Computed values

We ran MACE-MPA-0 (machine-learned potential) on In9Pb (C2, #5) (remark: without LO-TO splitting) and found that its highest Γ-point phonon frequency is 102 cm^-1.
When Ti2CN (C2/m) (R-3m order) is calculated with PBEsol, the lattice parameter a is 15.60 angstrom, the unit cell dimension b is 3.002 angstrom, the c-axis lattice parameter is 5.211 angstrom, the D_calc is 5.273 g/cm^3 and the mean nearest-neighbour distance is 2.122 angstrom.
When MoSSe (P-3m1, #164) is calculated with GFN1-xTB (tight binding) (remark: doubtful: it relaxed to a cell whose proportions differ from the given one's by over 8%), the volume is 19 Å³/atom.
When PbMgGe2N4 (Cm, #8) is calculated with PBE, the minimum distance from N to its nearest neighbors is 1.835 angstrom and the largest N–ligand distance in the first coordination shell is 2.106 angstrom.
We ran PBEsol on an atomically thin sheet of SnZrS4 (in-plane ε_xx = ε_yy = -0.5%) and found that its mean nearest-neighbour distance is 2.542 angstrom, its distance between the outermost atomic planes is 2.946 angstrom, its minimum distance from Zr to its nearest neighbors is 2.540 angstrom and its largest Zr–ligand distance in the first coordination shell is 2.601 angstrom.
We ran TPSS on Bi2Sb4Se2Te7 (C2/m, #12) (ε_[010] = +0.8%, uniaxial) and found that its calculated band gap is 0.0 eV.
We ran AM05 on NiPd3Ge2Si2 (Pm, #6) and found that its mean density of states in a window of roughly ±0.2 eV centred on E_F is 0.304 states/eV per atom.
We ran r2SCAN+D3(BJ) on lead(IV) fluoride (I4/mmm, #139) (under 2 GPa) and found that its volume is 14 Å³/atom. When PbF4 (I4/mmm) at ambient pressure is measured, the volume is 14.48 Å³/atom (diffraction).
When ordered Cd0.75Zn0.25S0.25Se0.75 (Pm, #6) (biaxial ε_∥ = +1.6%, (001) plane) is calculated with PET-OMat-S (machine-learned potential), the E_strain is 3.252 meV/atom and the average in-plane normal stress (+ tensile, − compressive) is 1.189 GPa.
We ran PBEsol on Co6ZrGe3Si3 (P-6m2, #187) (biaxial ε_∥ = +2.4%, (0001) plane) (remark: doubtful: the average over energy may be far from the value at the Fermi level itself, and can even change the other way) and found that its mean density of states in a window of roughly ±0.4 eV centred on E_F is 0.701 states/eV per atom.
When cadmium metastannate (C2/m, #12) (biaxially strained by +2.4% in the (100) plane, cell otherwise fixed) is calculated with MACE-MPA-0 (machine-learned potential), the E_strain is 7.936 meV/atom and the average in-plane normal stress (+ tensile, − compressive) is 3.415 GPa.
We ran HSE03 on BiSbTe3 (P21/m, #11) (biaxial ε_∥ = -0.5%, (001) plane) and found that its calculated min. direct gap is 0.393 eV.